[MACE-MPA-0 (machine-learned potential)] MoTaS₃Te (space group P3m1, No. 156), neutral Ta vacancy (VTa), 24-atom cell, chemical potentials of the pure elements (remark: doubtful: it includes the strain energy of another functional's geometry): E_form = 5.13 eV
[MACE-MPA-0+D3(BJ) (machine-learned potential)] WS₂ (tungsten disulfide) (space group P6₃/mmc, No. 194), nanosheet, 3-layer slab: cleaving energy = 0.50 J/m2
[PET-OMat-S+D3(BJ) (machine-learned potential)] ordered InP₀.₅As₀.₅(110) surface (space group I4̄2d, No. 122), 17.2 Å thick film: surface formation energy = 0.72 J/m2
[HSE06] SnSSe(110) surface (space group I4₁md, No. 109), 7.9 Å thick film: calculated lowest direct bandgap = 1.527 eV
[HSE06] Ga₃PO₇ (space group R3m, No. 160): calculated VBM–CBM gap = 5.70 eV
[r2SCAN+rVV10] α-SnO (space group P4/nmm): D(E) averaged from about 0.4 eV below to about 0.4 eV above EF = 0.044 states/eV per atom, GH = 30.17 GPa, Young's modulus (Voigt–Reuss–Hill average) = 73.54 GPa, single-crystal elastic constant C11 = 105.7 GPa, single-crystal elastic constant C12 = 91.08 GPa, single-crystal elastic constant C13 = 12.31 GPa
[PBE] ordered Mg₀.₅Zn₀.₅O (space group C2/m, No. 12): volume per atom = 9.9 Å³/atom
[r2SCAN] MoNbTi₂Zr₄Si₈ (space group Cm, No. 8) (remark: doubtful: it includes the strain energy of another functional's geometry): Zr₂TiMoSi₄–Zr₂TiNbSi₄ mixing energy (Pm endmembers as reference) = 1.063 meV/atom
[PBEsol0] BiSc3Se2TeS3, sheet (remark: doubtful): E_vac − E_VBM = 6.96 eV
[PBEsol] Ga₂Au (space group Fm3̄m, No. 225), neutral H interstitial (Hᵢ), 24-atom supercell: D(E) averaged from about 0.4 eV below to about 0.4 eV above EF = 0.274 states/eV per atom
[r2SCAN] ordered Sc₀.₅In₀.₂₅Ga₀.₂₅N (space group P2₁/m, No. 11), Pb-for-Ga substitution (PbGa), 1 out of 4 (remark: doubtful: it includes the strain energy of another functional's geometry): substitutional energy = 3.80 eV
[PBE] zinc-blende aluminum phosphide(110) surface, 3.9 Å thick film (remark: doubtful: it includes the strain energy of another functional's geometry): surface formation energy = 0.74 J/m2
[LAK] NbTaO₅ (space group Pm, No. 6), neutral Nb vacancy (VNb), 28-atom supercell (remark: doubtful: the moment doesn't fit the electron count, so bands are partly filled on this k-mesh): total spin moment ms of the cell = 0.779 μB, maximum local spin moment = 0.409 μB
[PBE0@PBE] ordered AlP₀.₂₅As₀.₇₅(010) surface (space group Cm, No. 8), 9.9 Å thick film: calculated lowest direct bandgap = 3.208 eV
[PBE+D3] AlB₃N₂P₂(010) surface (space group Cm, No. 8), 6.1 Å thick film (remark: doubtful: it includes the strain energy of another functional's geometry): surface formation energy = 0.90 J/m2
[PBEsol] GaP (gallium phosphide), (110) slab, 3.9 Å thick film: surface formation energy = 0.70 J/m2; vs expt.: surface energy = 1.9 J/m² (zinc-blende, (110) face)
[r2SCAN+rVV10] Si₃Se₂O₄ (space group C2, No. 5), Ge-for-Si substitution (GeSi) (4-fold site), 1 out of 9 (remark: doubtful: it includes the strain energy of another functional's geometry): substitutional energy = 1.98 eV
[PBE] ferruccite (NaBF4) (space group Cmcm), (001) surface, 3.5 Å film: calculated VBM–CBM gap = 7.21 eV
[r2SCAN] MgZr (space group R-3m): volume per atom = 22.4 Å³/atom
[MACE-MPA-0 (machine-learned potential)] WZrSi (space group Ima2, No. 46): formation enthalpy = -0.43 eV atom⁻¹
[PBE] ordered Mg₀.₈Zn₀.₂O (space group C2/m, No. 12): calculated max. energy gap near EF = 3.332 eV, calculated gap between the highest occupied and lowest unoccupied levels = 3.332 eV
[LDA+U] FeSbO4 (space group Cmmm), F substituting for O (next to 1 Fe and 2 Sb), 1 in 16 (remark: doubtful): total spin moment ms of the cell = 0.132 μB, maximum local spin moment = 4.099 μB
[PET-OMAD-S+D3(BJ) (machine-learned potential)] W3S4Se2 (space group Cm) (remark: without LO-TO splitting): highest Γ-point phonon frequency = 426 cm⁻¹
[MS2] Ge5SiN8 (space group I-4): calculated max. energy gap near EF = 2.554 eV, calculated gap between the highest occupied and lowest unoccupied levels = 2.554 eV
[PBE] w-BN (space group P63mc), (10-10) surface, 8.8 Å film: electron affinity χ = 2.58 eV; vs expt.: BN (cubic, F-43m): electron affinity = -0.3 eV
[PET-OMat-S (machine-learned potential)] TlYbSSe (space group R3m, No. 160) (remark: doubtful: it relaxed to a cell whose proportions differ from the given one's by over 8%): bulk modulus = 41 GPa
[r2SCAN] Ni₄Pd₃Ge₄Si (space group Fmm2, No. 42), Zn-for-Pd substitution (ZnPd) (site 1 of 2), 1 out of 6: D(E) averaged from about 0.4 eV below to about 0.4 eV above EF = 0.436 states/eV per atom
[PBE0@PBE] ordered In₀.₅Ga₀.₅N, slab model of the (112̄0) surface, thickness ≈ 8 Å, indices referred to the ordered cell, Al substituted for the outermost In: E_vac − E_VBM = 6.73 eV
[LDA] collapsed tetragonal Ca122(100) surface (space group I4/mmm, No. 139), 7.9 Å thick film (remark: doubtful): work function = 4.15 eV; vs expt.: CaFe2As2 (122-type iron arsenide, I4/mmm): work function = 2.7 eV ((001) face, photoemission spectroscopy)
[optB86b-vdW] IrSi (iridium monosilicide), slab model of the (100) surface, about 8 Å thick, with copper in place of the outermost silicon: calculated VBM–CBM gap = 0.00 eV
[HSEsol] ZrPtS2Se2, sheet (remark: doubtful): E_vac − E_VBM = 6.25 eV
[LDA] ordered W₀.₅Mo₀.₅S₁.₅Se₀.₅ (space group Cm, No. 8), nanosheet, 2-layer slab (remark: doubtful): electron affinity χ = 4.80 eV